Ac2MgZn3Ge4 (actinium magnesium zinc germanide) (space group No. 115) by r2SCAN+rVV10 => bulk modulus B0 73 GPa
LuNbCS (space group No. 160) by PBE => bulk modulus B0 160 GPa
Cs2KLaF6 (cesium potassium lanthanum fluoride) (space group No. 225) by r2SCAN => bulk modulus B0 31 GPa
intermetallic NiPdBi2 (space group No. 164) by r2SCAN => bulk modulus B0 100 GPa
tetragonal europium titanium oxide by PBE => bulk modulus B0 176 GPa; vs experiment: bulk modulus = 190.3 GPa (powder, 295 K, synchrotron diffraction in a diamond anvil cell)
CsLiO (space group P21/m) by r2SCAN+rVV10 => bulk modulus B0 32 GPa
iron monotelluride (space group No. 67) by r2SCAN+rVV10 => bulk modulus B0 24 GPa
PbGe2O6 (space group No. 162) by r2SCAN => bulk modulus B0 189 GPa
uranium dinitride (space group No. 62) by r2SCAN => bulk modulus B0 200 GPa
CsCl-type LaMg, without spin polarization by r2SCAN => bulk modulus B0 35 GPa
EuOs4B4 (europium osmium boride) (space group No. 86) by PBE => bulk modulus B0 247 GPa
U2ReIr (space group Pmm2) by r2SCAN => bulk modulus B0 155 GPa